Simulation summary

B3 aluminium phosphide
functional: hybrid DFT (HSE06)
calculated VBM–CBM gap: 2.38 eV
measured: band gap = 2.5 eV